r2SCAN+rVV10 predicts that NiBeF6 [P-1] has a volume of 12.0 Å³ per atom.

r2SCAN predicts that ScLaS3 [Pnma] has a volume of 22.9 Å³ per atom.

r2SCAN gives CuZnS2 [R3m] a volume of 18.4 Å³ per atom.

PBE gives IrLa2 [I4/mcm] a volume of 28.3 Å³ per atom.

r2SCAN predicts that AlGaPd2 [R-3] has a volume of 14.5 Å³ per atom.

Measurements on TlPdGd (P-62m) find a volume of 22.09 Å³/atom (diffraction). r2SCAN predicts that TlPdGd [P-62m] has a volume of 22.6 Å³ per atom.

r2SCAN+rVV10 predicts that PbP2O7 [R-3] has a volume of 14.1 Å³ per atom.

r2SCAN+rVV10 gives Ru2MoZr [I4/mmm] a volume of 15.8 Å³ per atom.

Experimentally, PbCdLi2 (F-43m) has a volume of 19.97 Å³/atom (diffraction). r2SCAN gives PbCdLi2 [F-43m] a volume of 20.7 Å³ per atom.

r2SCAN gives NiTc4C2 [C2/m] a volume of 11.4 Å³ per atom.

As measured, ThAs (Fm-3m) has a volume of 26.62 Å³/atom (diffraction). r2SCAN+rVV10 predicts that rock-salt thorium monoarsenide has a volume of 26.9 Å³ per atom.

r2SCAN+rVV10 predicts that half-Heusler lanthanum platinum bismuthide has a volume of 27.4 Å³ per atom.

PBE gives SrZrSb [I4/mmm] a volume of 29.8 Å³ per atom.

As measured, LaCoO3 (Pm-3m) has a volume of 11.15 Å³/atom (diffraction). r2SCAN+U predicts that lanthanum cobalt oxide [P2_1/m] has a volume of 12.8 Å³ per atom.

In experiments on CuTmSi (P63/mmc), the volume is 17.69 Å³/atom (diffraction). r2SCAN gives CuTmSi [P-6m2] (without spin polarization) a volume of 18.0 Å³ per atom.

In the lab, ZnY (Pm-3m) shows a volume of 22.56 Å³/atom (diffraction). r2SCAN+rVV10 gives B2 ZnY [Pm-3m] a volume of 22.4 Å³ per atom.

r2SCAN predicts that In6TeO12 [R-3] has a volume of 12.3 Å³ per atom.

In experiments on AgInP2O7 (P21/c), the volume is 12.82 Å³/atom (296 K, diffraction). r2SCAN gives silver indium diphosphate [P2_1/c] a volume of 12.9 Å³ per atom.

LDA gives WIr2 [Cm] a volume of 14.2 Å³ per atom.

Experiment gives EuSi2 (P6/mmm) a volume of 21.24 Å³/atom (diffraction). r2SCAN gives EuSi2 [P6/mmm] a volume of 20.4 Å³ per atom.

r2SCAN+rVV10 predicts that YCsO2 [P6_3/mmc] has a volume of 18.2 Å³ per atom.

r2SCAN predicts that ZnRh3B [Pm-3m] has a volume of 13.1 Å³ per atom.

r2SCAN predicts that AlBeScC2 [P2/m] has a volume of 10.4 Å³ per atom.

r2SCAN+rVV10 predicts that NaSi2H [P3m1] has a volume of 17.1 Å³ per atom.